Calculated properties

DFT-LDA gives zinc-blende GaN(110) surface (6.4 Å film) an ionization potential (IP) of 6.10 eV. As measured, GaN (P63mc) has an ionisation energy of 7.5 eV (p-type; sum of electron affinity and band gap).
PBE+D2 gives an isolated sheet of 3R-MoS2 (1 layer) an ionization potential (IP) of 5.91 eV. Experiment gives MoS2 (2H monolayer, P63/mmc) an ionisation energy of 6.02 eV (monolayer, UPS).
vdW-DF-cx gives a (001) film of ZrO2 (about 14 Å thick, with Se for the outermost O) an ionization potential (IP) of 6.17 eV.
DFT (r2SCAN) gives a sheet of PbGe3Se4 (remark: doubtful) an ionization potential (IP) of 4.98 eV.